Crystal; Symmetry; System; Functional; Remark; Calculated band gap [eV]; expt.
ZrTi5Ga2C2; Amm2; -; HISS; -; 0.00; -
Cu6Ru6Nb3Ir; P3m1, trigonal; -; GGA-PBEsol; -; 0.00; -
NaAsS2(100) surface; C2/c, monoclinic; d_slab = 13.2 Å; HSE03; -; 2.05; bulk NaAsS2 (P21/c): band gap = 2.23 eV
MgCd2HgTe4; R3m, rhombohedral; -; HSE06 hybrid DFT; -; 1.08; -
Pd4CuAgSn8; C2/m, monoclinic; -; r2SCAN meta-GGA; -; 0.00; -
AuBiAs; P2_13, cubic; -; HSE06 hybrid DFT; -; 0.00; -
Sc3Hf2ZrRu3Ir3; Imm2, orthorhombic; -; GGA-PBEsol; -; 0.00; -
Sn2HgS3; I4/mmm; (100) surface, 5.9 Å film; HSE06 hybrid DFT; -; 0.00; -
Ta2NbWC4(11-20) surface; R3m, rhombohedral; d_slab = 6.2 Å; GGA-PBEsol; -; 0.00; -
Sc4Rh2CuZn(10-10) surface; R-3m, rhombohedral; d_slab = 3.9 Å; HSE06 hybrid DFT; -; 0.00; -
Sc2GeTe; P6_3/mmc, hexagonal; -; MS-PBEl; -; 0.00; -
Mg2SeI2; R-3m; sheet, 3 layers; rev-vdW-DF2; -; 2.55; -
KNa2CrO4; I-42m, tetragonal; -; HISS; doubtful; 3.23; -
Zr4GaCo; I422; -; HSE06 hybrid DFT; -; 0.00; -
ordered Hf0.6Ti0.4N; I4/mmm, tetragonal; -; r2SCAN meta-GGA; -; 0.00; -
TaV2; P63/mmc; (10-10) surface, 4.4 Å film; BEEF-vdW; -; 0.00; bulk TaV2 (C14, P63/mmc): band gap = 0 eV (a metal, no gap)
Ti3Te2; I4/mmm, tetragonal; free-standing 2D crystal, 2-layer slab; HSE06+D3(BJ); -; 0.00; -
MnAl2Ge(001) surface; Cmcm, orthorhombic; d_slab = 7.9 Å; HSE06 hybrid DFT; -; 0.00; -
TiTaFeCo; F-43m; (110) surface, 4.2 Å film; r2SCAN+rVV10; doubtful; 0.00; -
YTiGe; I4/mmm; (100) surface, 6.0 Å film; HSE12; -; 0.00; -
Ga2AlB2P5(010) surface; Cm, monoclinic; d_slab = 5.3 Å; HSE06 hybrid DFT; -; 0.68; -
Nb5VW4; P4/mmm, tetragonal; -; HSE06 hybrid DFT; -; 0.00; -
ScCoH3(100) surface; Cmcm, orthorhombic; d_slab = 5.2 Å; PBEsol+DMFT; -; 0.00; -
HfTiSSe2Te; Pm; -; rev-vdW-DF2; -; 0.00; -
La2Zr3Zn2; R3m; (11-20) surface, 12.7 Å film; HSE12s; -; 0.00; -
SrCaYAgSe4; P2/m, monoclinic; -; B1WC; -; 1.71; -
IrNiO4; I41md; (110) surface, 8.8 Å film; HSE06 hybrid DFT; doubtful; 0.28; -
A-type Lu2O3; -; -; RS-DDH; -; 6.08; Lu2O3 (Ia-3): band gap = 5.5 eV (optical edge)
MgGa2GeO6; C2/c; (010) surface, 10.4 Å film; HSE06 hybrid DFT; -; 3.69; -
WCr2(10-10) surface; P6_3/mmc, hexagonal; d_slab = 12.4 Å; MS-B86bl; -; 0.00; -
ordered In0.2Al0.8N(100) surface; I-4, tetragonal; d_slab = 7.1 Å; HISS; -; 2.28; In0.2Al0.8N (alloy, P63mc): band gap = 4.44 eV (film, in the basal plane, 300 K, spectroscopic ellipsometry)
Co2VGe2; I4/mmm, tetragonal; -; HSE06 hybrid DFT; -; 0.00; -